Within PBEsol+DMFT, rhombohedral NiPbC$_2$O$_6$ (R$\bar{3}$m) is found to have a largest local d moment surviving at long times in the paramagnet of 1.868 μ_B and a maximum instantaneous local moment of a d shell of 1.903 μ_B.
tetragonal manganese cobalt indium nitride MnCo$_2$InN (P4/mmm) (+1.6% [001] uniaxial strain) was studied in MACE-MPA-0 (machine-learned potential), where its mean atomic volume equals 11.8 Å³ per atom.
monoclinic Nb$_2$GeO$_6$ (C2/c) was studied in MACE-MPA-0 (machine-learned potential), where its heat of formation equals -2.42 eV per atom.
Within PBEsol, tetragonal cesium tetrafluoromanganate(II) (Cs$_2$MnF$_4$) (I4/mmm) (remark: not the ground state) is found to have a bulk elastic modulus of 35 GPa.
Within SCAN, monoclinic aluminum tantalum carbide Al$_2$TaC$_2$ (C2/c) (remark: doubtful: it includes the strain energy of another functional's geometry) is found to have a heat of formation of -0.01 eV per atom.
tetragonal tantalum manganese phosphide TaMn$_2$P$_2$ (I4/mmm) (lattice fixed to that of ZrMn$_2$P$_2$) was studied in PBEsol, where its mean nearest-neighbour (NN) spacing equals 2.339 Å and its mean distance between the tantalum site and the 16 closest atoms equals 2.924 Å.
monoclinic molybdenum rhenium selenide MoReSe$_4$ (P2$_1$/m) was studied in r²SCAN+D3(BJ), where its ρ$_{calc}$ equals 7.970 g/cm³, its mean nearest-neighbour (NN) spacing equals 2.509 Å, its lattice parameter a equals 5.900 Å, its unit-cell parameter b equals 3.284 Å, its unit cell dimension c equals 12.92 Å and its lattice parameter β (conventional cell) equals 95.44 degrees.
Within optB88-vdW, rhombohedral MoTiS$_3$Se (R3m) is found to have a density of electronic states g(E) within roughly 0.2 eV on either side of the Fermi level of 0.395 states/eV per atom.
Within PBEsol, Ti4CoGa3 (P4/mmm) is found to have a density of electronic states g(E) within roughly 0.2 eV on either side of the Fermi level of 0.850 states/eV per atom, a VRH shear modulus G of 63.22 GPa, a Young's modulus (Voigt–Reuss–Hill average) of 164.8 GPa, an elastic constant C$_{11}$ of 226.1 GPa, an elastic constant C$_{12}$ of 84.43 GPa and an elastic constant C$_{13}$ of 108.3 GPa.
CuHg2AlTe4 (Pmn21) was studied in LDA, where its theoretical band gap equals 0.15 eV.
rhombohedral diantimony tritelluride (R$\bar{3}$m) was studied in r²SCAN+D3(BJ), where its mean atomic volume equals 32.7 Å³ per atom. As measured, it has a volume of 31.24 Å³/atom (diffraction).
Within PET-MAD-S 1.6 (machine-learned potential), trigonal intermetallic MoAl$_5$ (P321) is found to have a mean atomic volume of 15.1 Å³ per atom. As measured, it has a volume of 15.45 Å³/atom (diffraction).
Within PET-MAD-S 1.6+D3(BJ) (machine-learned potential), monoclinic C$_6$H$_6$N$_2$O$_4$S (Cc) is found to have a mean atomic volume of 10.0 Å³ per atom. As measured, it has a volume of 10.65 Å³/atom (291 K, diffraction).
Within PET-OMat-S (machine-learned potential), orthorhombic intermetallic MnNi$_5$ (Imm2) (remark: not the ground state) is found to have a VRH shear modulus G of 76.16 GPa, a Young's modulus (Voigt–Reuss–Hill average) of 183.4 GPa, an ω$_{max}$(Γ) of the simulation cell of 287.8 1/cm, a ν (Hill average) of 0.204, a v$_L$ (polycrystal) of 4.857 km/s and a transverse wave speed c$_T$ in a polycrystalline solid of 2.961 km/s.
Within rev-vdW-DF2, trigonal ZrPt$_3$TeSe$_7$ (P3m1) (uniaxial [11$\bar{2}$0] strain of +3%, laterally clamped) is found to have a density of electronic states g(E) within roughly 0.4 eV on either side of the Fermi level of 0.322 states/eV per atom, an E$_{strain}$ of 8.455 meV per atom and a uniaxial stress (tension positive) of 3.951 GPa.
tetragonal intermetallic Co$_5$Mo$_3$ (P4/mmm) was studied in EAM (force field) (remark: not the ground state; doubtful: it relaxed to a cell whose proportions differ from the given one's by over 8%), where its VRH shear modulus G equals 64.55 GPa, its Young's modulus (Voigt–Reuss–Hill average) equals 172.1 GPa, its elastic constant C$_{11}$ equals 220.5 GPa, its elastic constant C$_{12}$ equals 153.9 GPa, its elastic constant C$_{13}$ equals 148.6 GPa and its elastic constant C$_{33}$ equals 204.6 GPa.
Within M08-HX, orthorhombic cesium yttrium mercury selenide CsYHgSe$_3$ (Cmcm) (uniaxial [010] strain of +1.5%, laterally clamped) is found to have a theoretical minimum vertical band gap of 4.538 eV. Experimentally, unstrained CsYHgSe3 (Cmcm) has a band gap of 2.54 eV (single crystal, (001) face, single-crystal optical absorption).
Within rev-vdW-DF2, monoclinic zirconium tungsten titanium telluride Zr$_2$WTiTe$_8$ (C2/m) is found to have a density of electronic states g(E) within roughly 0.4 eV on either side of the Fermi level of 0.571 states/eV per atom.
monoclinic C$_{12}$H$_6$S$_6$ (C2/c) was studied in r²SCAN+D3(BJ) (remark: doubtful), where its lattice parameter a equals 24.07 Å.
tetragonal scandium iron aluminum carbide Sc$_2$FeAlC (P4/mmm) (at p = 3 GPa) was studied in MVS, where its density of electronic states g(E) within roughly 0.2 eV on either side of the Fermi level equals 0.495 states/eV per atom.
orthorhombic Ag$_2$SiSe$_3$ (Cmc2$_1$) was studied in r²SCAN, where its m$_e$* equals 0.15 m_e.
Within TPSS, tetragonal tin titanium oxide SnTiO$_3$ (I4/m) (lattice fixed to that of PbTiO$_3$) is found to have a theoretical minimum vertical band gap of 1.359 eV.
Within HSE06, monoclinic In$_3$AlN$_3$As (Pm) (remark: doubtful: it includes the strain energy of another functional's geometry) is found to have a heat of formation of -0.15 eV per atom.
WTaMoNi5 (Cm) was studied in LDA, where its density of electronic states g(E) within roughly 0.2 eV on either side of the Fermi level equals 1.072 states/eV per atom.
Within PBEsol, tetragonal hafnium iron palladium phosphide Hf$_2$FePdP$_2$ (P$\bar{4}$m2) is found to have a m$_e$* of 0.34 m_e.
Within HSE06, orthorhombic francium rubidium manganese fluoride FrRbMnF$_5$ (Pmmm) is found to have a transverse wave speed c$_T$ in a polycrystalline solid of 1.568 km/s and a Debye temperature derived from elastic moduli of 187.0 K.
Within r²SCAN, WMoP2Sb2 (Cm) (-1.2% biaxial strain in the (001) plane) is found to have a density of electronic states g(E) within roughly 0.2 eV on either side of the Fermi level of 0.182 states/eV per atom, an E$_{strain}$ of 4.739 meV per atom and a mean in-plane normal stress in the tension-positive convention of -3.549 GPa.
trigonal cerium hafnium oxide Ce$_2$HfO$_6$ (P$\bar{3}$m1) (-1% [0001] uniaxial strain) was studied in LDA, where its mean atomic volume equals 12.0 Å³ per atom.
Within PET-MAD-S 1.6 (machine-learned potential), tetragonal ordered PbS$_{0.25}$Se$_{0.5}$Te$_{0.25}$ (I$\bar{4}$2m) is found to have a heat of formation of -0.40 eV per atom.
tetragonal intermetallic Ti$_3$Mo$_4$ (I4/mmm) (under biaxial strain of -1.6% in the (001) plane) was studied in r²SCAN, where its out-of-plane strain ε$_⊥$ for the (001) orientation equals 1.422 %.
monoclinic potassium nickel lead oxide K$_2$NiPbO$_4$ (P2/m) (NM calculation) was studied in PBEsol+U (remark: doubtful: it includes the strain energy of another functional's geometry), where its E − E(FM start) equals 1713 meV per Ni atom.
triclinic C$_7$H$_5$NO$_5$ (P$\bar{1}$) (+1.6% (100) biaxial strain, out-of-plane dimension fixed) was studied in HSE06+D3, where its m$_e$* equals 3.49 m_e.